## Si2GeO6 (space group C222), at 5 gigapascals
PET-OMAD-S (machine-learned potential) results
volume per atom: 14.0 Å³/atom

## theta-dinickel silicide, at 10 gigapascals
GFN1-xTB (tight binding) results
volume per atom: 11.4 Å³/atom
observed: Ni2Si (P63/mmc) at ambient pressure: volume 10.22 Å³/atom (diffraction)